LAK run on NaNiTe2 [#15] finished: net magnetic moment μ = 0.18 Bohr magnetons per atom
PET-OMat-S (machine-learned potential) run on Ag3PO4 [#15], -1% biaxial strain in the (010) plane finished: energy relative to the unstrained structure = 0.664 meV atom⁻¹, average in-plane normal stress (+ tensile, − compressive) = -0.731 GPa
DFT (PBE) run on MgZnGa4O8 [F-43m] (remark: doubtful: it includes the strain energy of another functional's geometry) finished: formation energy from the elements = -1.93 eV/atom
r²SCAN+rVV10 run on HfSSe [#12], at 3 GPa finished: mean atomic volume = 22.2 Å^3/atom
DFT-LDA run on W4CoAl7 [#44] finished: N(E) within ~0.4 eV of EF = 0.646 states/eV per atom
r2SCAN meta-GGA run on Y2Te2S, sheet, on the lattice of Bi2Te2S finished: calculated Eg (direct) = 1.883 eV
DFT (PBEsol) run on Mo3TlTe3 [#176], +1.5% uniaxial strain along [11-20], other dimensions held finished: energy relative to the unstrained structure = 0.659 meV atom⁻¹, longitudinal stress in uniaxial tension (+) or compression (−) = 0.668 GPa
DFT (PBEsol) run on GeSi4C4Sn [Imm2], -1.5% biaxial strain in the (001) plane (remark: doubtful: the k-mesh, or the interpolation on it, may be too coarse) finished: N(E) within ~0.2 eV of EF = 0.145 states/eV per atom
DFT (PBE) run on zinc-blende AlAs [F-43m] (remark: without LO-TO splitting) finished: highest Γ-point phonon frequency = 346 1/cm; vs observed: highest zone-centre phonon = 363 cm⁻¹ (zinc blende, Raman)
DFT (PBEsol) run on Bi4Te3Se3, 2D form finished: calculated band gap Eg = 0.81 eV
DFT (PBEsol) run on Zn2Cd4SeTe5 [Pmm2], +1.6% biaxial strain in the (010) plane finished: conduction-band effective mass = 0.06 m_e
DFT-LDA run on InAlSb2 [#160] (remark: doubtful) finished: calculated band gap Eg = 0.47 eV
DFT (PBE) run on TeMoO6 [#123], at 10 GPa finished: mean atomic volume = 13.1 Å^3/atom
r2SCAN meta-GGA run on PbCdSeTe [#160], +0.8% uniaxial strain along [0001] finished: calculated band gap Eg = 0.36 eV
AM05 run on K2TaNbO6 [#160] (remark: doubtful: it includes the strain energy of another functional's geometry) finished: formation energy from the elements = -2.55 eV/atom
rSCAN run on ScBN2 [#156] finished: calculated band gap Eg = 1.67 eV